Computed values

r2SCAN gives Li$_{5}$Ta$_{6}$Se$_{12}$ (P$\bar{3}$1m) a volume of 19 Å³ per atom.

r2SCAN predicts that a (101) slab of ZrCo$_{2}$Al$_{5}$ (I4/mmm) has a surface energy of 2.0 J/m².

r2SCAN+D4 gives Rh$_{2}$TiTe$_{6}$ (P$\bar{3}$m1) a volume of 25 Å³ per atom.

r2SCAN+U predicts that SrMgVO$_{5}$ (P2$_{1}$2$_{1}$2$_{1}$) (remark: the magnetic order is undecided) has a net moment of 0.1 μB per atom.

r2SCAN+rVV10 predicts that a (111) slab of Mg$_{2}$InO$_{2}$(BO$_{3}$) (Pbam) has a surface energy of 1.6 J/m².

r2SCAN+rVV10 predicts that CuGaGe$_{2}$P$_{4}$ (Pc) has a volume of 19 Å³ per atom.

PBEsol predicts that Ti$_{13}$Si$_{4}$B$_{22}$ (Pmmm) has a net moment of 0.0 μB per atom.

r2SCAN gives the (010) surface of MnGa15As15Se (Cm) a surface energy of 0.7 J/m².

r2SCAN gives CsLaCo2Ni2Ge4 (P-4m2) a mean surface energy of the equilibrium shape of 0.63 J/m², a share of the equilibrium shape on its main form of face of 48 %, a flatness of the equilibrium shape of 2.79, an elongation of the equilibrium shape of 1, a sphericity of the equilibrium shape of 0.80 and a formation energy of a 5 nm particle of -0.211 eV per atom.

r2SCAN gives Cs2GeSe3 (C2/m) a shear modulus of 6 GPa and a Young's modulus of 15 GPa.

r2SCAN predicts that a (010) slab of Mo$_{2}$CS$_{2}$ (Cmcm) has a surface energy of 0.0 J/m².

r2SCAN+rVV10 predicts that Sr$_{4}$As$_{2}$S (I$\bar{4}$2d) has a density of 4.38 g/cm³, an energy above competing phases of -1 meV/atom and a cohesive energy of 4.11 eV/atom.

HSE06 predicts that Ga23Si2As12P11 (P3m1) has a computed band gap of 0.7 eV.

r2SCAN gives the (100) surface of Li3In17N18 (Pm) (remark: may be polar) a surface energy of 1.4 J/m².

HSE06 gives Sc$_{7}$RhO$_{12}$ (C2/c) a computed band gap of 3.5 eV.

r2SCAN predicts that Al$_{3}$NbO$_{4}$(PO$_{4}$)$_{2}$ (C2) has a net moment of 0.0 μB per atom.

r2SCAN+U, scaled to measurement predicts that double perovskite Sr$_{2}$CdTeO$_{6}$ has an energy of Mn²⁺'s emission from r2SCAN+U of 2.19 eV.

r2SCAN gives the O$_{i}$ defect in Sc$_{3}$Ti$_{3}$N$_{5}$ (C2/m) (remark: with one N atom pushed out of its site) a binding energy of one added O atom of 5.74 eV and a volume that one added O atom takes up of -1.6 Å³.

r2SCAN predicts that aluminium orthophosphate (P$\bar{1}$) has a volume of 17 Å³ per atom. When AlPO4 (P3121) is measured, the volume is 12.89 Å³/atom (diffraction).

r2SCAN gives SnWO4 (P213) a net moment of 0.0 μB per atom.

r2SCAN predicts that the (010) surface of Ag2Hg2InV3O12 (Cc) (remark: perhaps lowered by a distortion) has a surface energy of 0.6 J/m².

r2SCAN gives the (010) surface of Sc5AsSe4 (Immm) a work function of 3.1 eV.

r2SCAN+rVV10 predicts that HfSn$_{3}$O$_{8}$ (P2) has a shear modulus of 86 GPa and a Young's modulus of 227 GPa.

r2SCAN0 predicts that LiAc$_{3}$MnO$_{6}$ (R$\bar{3}$c) has an energy of formation of -3.1 eV per atom.

HSE06 predicts that aluminium molybdate (Pbcn) has a computed least direct gap of 5.32 eV and a computed band gap with spin-orbit coupling of 5.27 eV.

r2SCAN+rVV10 predicts that tetragonal dicopper sulfide has a shear modulus of 33 GPa and a Young's modulus of 90 GPa.

r2SCAN gives the (111) surface of Mn8Pt7Si (I4/mmm) a work function of 4.7 eV.

PBEsol gives a (101) slab of ReGeSb (P4/nmm) a surface energy of 0.8 J/m².

r2SCAN gives the V$_{N}^{×}$ defect in Mg$_{3}$AsN (Imma) a change of the net moment by a vacancy of 0.00 μB.

a search for surface states (r2SCAN+rVV10) predicts that copper aluminium ditelluride (I$\bar{4}$2d) (remark: may differ on a face or cut of like energy) has a computed part of the gap that surface states fill of 0.64 eV, a computed reach of filled surface states into the gap of 0.00 eV and a computed reach of empty surface states into the gap of 0.64 eV.

r2SCAN gives LiPt3 (Cmmm) a net moment of 0.0 μB per atom.

r2SCAN+U predicts that ilmenite-type manganese metagermanate has a shear modulus of 70 GPa and a Young's modulus of 186 GPa.